Zr-Fe-Au compound ZrFe₄Au (F-43m), (001) in-plane biaxial strain of -1.5% by HISS → net moment 1.76 μB per atom
Cr-Co compound CrCo₂ (C2/m), lattice fixed to that of CrRh₂ by HSE06 hybrid DFT → net moment 1.33 μB per atom
ScAuCo4 (F-43m) by r2SCAN-L → net moment 0.94 μB per atom
Co (R-3m) by r2SCAN meta-GGA → net moment 1.79 μB per atom [measured: Co (P63/mmc): saturation moment per atom 1.72 μB (bulk)]
TaZrCrRu (P4mm), on the lattice of TaNbCrRu by r2SCAN meta-GGA → net moment 0.17 μB per atom
Mn2FeGa (F-43m) by DFT-LDA (remark: doubtful) → net moment 0.29 μB per atom [measured: Mn2FeGa (tetragonal Heusler (D0_22-type), I4/mmm): saturation moment per atom 0.1775 μB (5 K, magnetometry)]
Nb-Co-Ni-Al compound NbCoNiAl (F-43m), pressurized to 1.5 GPa by DFT (PBEsol) → net moment 0.19 μB per atom
CoP₂O₆ (P-31m) by r2SCAN meta-GGA (remark: not the ground state) → net moment 0.33 μB per atom
platinum nickel oxide (PtNi₃O₆) (R3), (0001) in-plane biaxial strain of +3% by r2SCAN+rVV10 → net moment 0.00 μB per atom
Mn2Co3RuSn2 (Fmmm) by DFT (PBEsol) → net moment 1.13 μB per atom
Mn-Fe-Rh compound MnFe₂Rh (I4/mmm) by vdW-DF-cx+SOC → net moment 0.72 μB per atom
ordered Fe₂Sb₀.₂₅As₀.₇₅ (I4mm) by DFT (PBEsol) → net moment 1.10 μB per atom
Mn-Fe-Al compound Mn₂FeAl (P4/mmm) by HISS (remark: doubtful: it relaxed to a cell whose proportions differ from the given one's by over 8%) → net moment 2.75 μB per atom
Mn-Co-In-Ga compound Mn₂Co₄In₃Ga₃ (I4/mmm) by r2SCAN meta-GGA → net moment 0.85 μB per atom
Mo2SnS6 (P-3m1), on the lattice of Hf2SnS6 by LAK → net moment 0.44 μB per atom
VRh2Ni (P4/mmm), on the lattice of TiRh2Ni by DFT (PBEsol) → net moment 0.00 μB per atom
iron nitride (Fe₃N₂) (I4/mmm), +1.5% axial strain in the [100] direction by rev-vdW-DF2 (remark: not the ground state) → net moment 0.00 μB per atom
SrRuTeO₆ (P312), pressurized to 20 GPa by HSE06 hybrid DFT → net moment 0.22 μB per atom
CrTiSi3C5 (P3m1), +1% biaxial strain in the (0001) plane by DFT-LDA → net moment 0.20 μB per atom
Ti-Fe compound TiFe₅ (Cmmm) by DFT (PBEsol) (remark: doubtful: it relaxed to a cell whose proportions differ from the given one's by over 8%) → net moment 1.55 μB per atom
Er-Ni-Al compound Er₂Ni₂Al (Immm) by r2SCAN meta-GGA → net moment 1.17 μB per atom
Ti-Fe compound TiFe (Cmmm) by r2SCAN meta-GGA (remark: doubtful) → net moment 0.31 μB per atom
Sc-Cr-Mn-Fe compound Sc₂CrMn₂Fe (C2/m) by vdW-DF-cx (remark: doubtful) → net moment 0.51 μB per atom
LiSrCuCl₅F (P1) by r2SCAN meta-GGA → net moment 0.22 μB per atom
Ag-Pd-Ni compound Ag₂Pd₂Ni (P2/m) by DFT-LDA → net moment 0.12 μB per atom
zirconium cobalt antimonide (ZrCo₂Sb₂) (I4/mmm) by DFT-LDA → net moment 0.24 μB per atom
sodium lanthanum vanadium oxide (NaLaVO₄) (P4/nmm), -0.75% axial strain in the [001] direction by r2SCAN meta-GGA (remark: not the ground state) → net moment 0.14 μB per atom
Ta₂Ti₂CN₃ (Pm), lattice fixed to that of Ta₂W₂CN₃ by LAK → net moment 0.31 μB per atom
barium ruthenium lead oxide (BaRuPb₂O₆) (R-3) by DFT (PBEsol) → net moment 0.16 μB per atom
iron selenide (Fe₃Se₄) (Fd-3m), pressurized to 5 GPa by SOGGA11 (remark: doubtful) → net moment 0.24 μB per atom [measured: Fe3Se4 (C2/m) at ambient pressure: saturation moment per atom 0.1286 μB (powder, experimental value quoted from Lambert-Andron 1969)]
cobalt palladium nickel nitride (CoPdNi₂N) (P4/mmm) by OFR2 → net moment 0.59 μB per atom
Sc-Mn-In compound Sc₃MnIn₂ (P4/mmm) by HSE06 hybrid DFT (remark: doubtful: the run may have ended in a false, metastable or unconverged electronic or spin state) → net moment 0.60 μB per atom